r2SCAN predicts that Zr2Ru3Al (#123) has an abs. cross section per particle volume (small sphere in water, 400–700 nm) of 9.1 μm²/μm³ and an abs. cross section per particle volume (small sphere in water, 700–1350 nm) of 5.9 μm²/μm³.

r2SCAN predicts that Pd9CuIn2 (#123) has a ⟨V_Bader⟩(Pd) of 16.0 Å^3, a ⟨V_Bader⟩(Cu) of 11.4 Å^3 and a ⟨V_Bader⟩(In) of 14.4 Å^3.

r2SCAN+rVV10 gives Ba2Sc2P2O (#139) a modulus of rigidity (G) of 24.7 GPa, an E of 60.3 GPa, a Poisson's ratio (μ) of 0.22, a mass density of 3.93 g/cm^3, a bulk modulus (K) of 26.1 GPa and a universal anisotropy of 4.7.

r2SCAN predicts that Y2ScIn2 (#71) has a number of electrons in occupied 5p states per In atom of 2.6 and a mean energy of the filled indium 5p states measured from the Fermi level of -1.64 eV.

r2SCAN predicts that Zr2Mn3Al (#12) has an elastic stiffness constant C11 of 194 GPa, an elastic stiffness constant C12 of 31.9 GPa, an elastic stiffness constant C13 of 38.1 GPa, an elastic stiffness constant C22 of 181 GPa, an elastic stiffness constant C23 of 38.6 GPa and an elastic stiffness constant C33 of 214 GPa.

r2SCAN predicts that YAu2In (#194) (remark: metallic, and in good metals electrons carry most of the heat) has a bulk-to-shear modulus ratio of 2.67, a v_l of 3.68 km/s, a shear-wave speed c_s of 1.84 km/s, an average sound velocity of 2.07 km/s, a Debye temperature of 220 K and a κ_ph,min of 0.53 W/(m·K).

r2SCAN+rVV10 gives CeTeCl (#62) an elastic stiffness constant C11 of 99.8 GPa, an elastic stiffness constant C12 of 50.7 GPa, an elastic stiffness constant C13 of 39.5 GPa, an elastic stiffness constant C22 of 96.0 GPa, an elastic stiffness constant C23 of 45.0 GPa and an elastic stiffness constant C33 of 95.0 GPa.

r2SCAN+U gives Cu2CmO4 (#88) a ⟨V_Bader⟩(Cu) of 9.5 Å^3, a ⟨V_Bader⟩(Cm) of 15.9 Å^3 and a ⟨V_Bader⟩(O) of 11.3 Å^3.

r2SCAN+SOC gives Cs2TlCl5 (#62) a spin splitting ΔE_VB of 0.00 meV, a valence-band spin-splitting coefficient α of 0.00 eV Å, a spin splitting of the conduction band of 0.00 meV and a CB spin-splitting coefficient α of 0.00 eV Å.

r2SCAN+rVV10 gives SrAgBi (#62) a cell volume per atom of 28.7 Å³/atom. In the lab, SrAgBi (P63/mmc) shows a volume of 29.10 Å³/atom (diffraction).

r2SCAN shifted to the HSE06 gap gives K3LuSi3O9 (#31) a static refractive index n(0) of 1.57, an optical dielectric constant of 2.46, a refractive index at 589 nm of 1.58, an optical anisotropy Δn in the long-wavelength limit of 0.013, a refractive-index anisotropy at 589 nm of 0.013 and an Abbe no. of 64.

r2SCAN gives AgZn2Al2 (#166) an abs. cross section per particle volume (small sphere in water, 400–700 nm) of 5.0 μm²/μm³ and an abs. cross section per particle volume (small sphere in water, 700–1350 nm) of 1.3 μm²/μm³.

r2SCAN predicts that TiNbAl2 (#123) has a compression modulus of 138 GPa.

r2SCAN gives Ru2Ge (#62) a compression modulus of 255 GPa.

HSE06 predicts that ScInO (#166) has a computed bandgap energy of 0.00 eV.

r2SCAN predicts that CaAu4Zn6 (#187) has an imaginary part of the interband dielectric function at 0.5 eV of 120, an imaginary part of the interband dielectric function at 0.75 eV of 83, an imaginary part of the interband dielectric function at 1 eV of 57, an imaginary part of the interband dielectric function at 1.25 eV of 42, an imaginary part of the interband dielectric function at 1.5 eV of 28 and an imaginary part of the interband dielectric function at 2 eV of 15.